Simulation summary

TiGeO4 (space group Pmc21) / GGA-PBEsol / V/N 13.3 A^3/atom
Ba4PI4Br (space group #12) / revPBE0 / calculated bandgap energy 3.18 eV
Ca2AlSbO6 (space group #12) / GGA-PBEsol / polycrystalline shear modulus in the Voigt-Reuss-Hill approximation 87.40 GPa / isotropic Young's modulus in the Voigt–Reuss–Hill (VRH) scheme 224.4 GPa / Voigt-Reuss-Hill Poisson ratio ν_VRH 0.284 / longitudinal wave velocity of the polycrystalline aggregate 7.701 km s⁻¹ / speed of sound (shear waves, polycrystal) 4.232 km s⁻¹
Co2RhNi3Mg6 (space group #71) / r2SCAN meta-GGA / formation energy per atom 0.00 eV atom⁻¹
Cs3KMoWO8 (space group P3m1) / GGA-PBEsol / calculated direct gap Eg,dir 4.720 eV
Fe2CuAl3 (space group #123) / DFT-LDA / D(E) averaged from about 0.4 eV below to about 0.4 eV above EF 0.855 states/eV per atom / maximum site-projected spin moment 0.000 μ_B
NaCaLaF6 (space group #143), -3% (0001) biaxial strain / r2SCAN meta-GGA / static εr 8.8
WReS3Te (space group #156), strained +3.38% in shear between [0001] and [1-100] / BEEF-vdW / calculated bandgap energy 0.00 eV
NiLi (space group Pm-3m) / r2SCAN meta-GGA / D(E) averaged from about 0.2 eV below to about 0.2 eV above EF 0.631 states/eV per atom / Fermi velocity averaged over the Fermi surface 5.028 10⁵ m/s
SrSn2As2 (space group #166) / r2SCAN meta-GGA / V/N 28.0 A^3/atom [experimental value: volume 27.27 Å³/atom (diffraction)]
Ag2SbAlTe4 (space group #82) / DD-PBE0 / calculated direct gap Eg,dir 1.365 eV
Ca8SnGeP2 (space group #139) / HSEsol / V/N 29.1 A^3/atom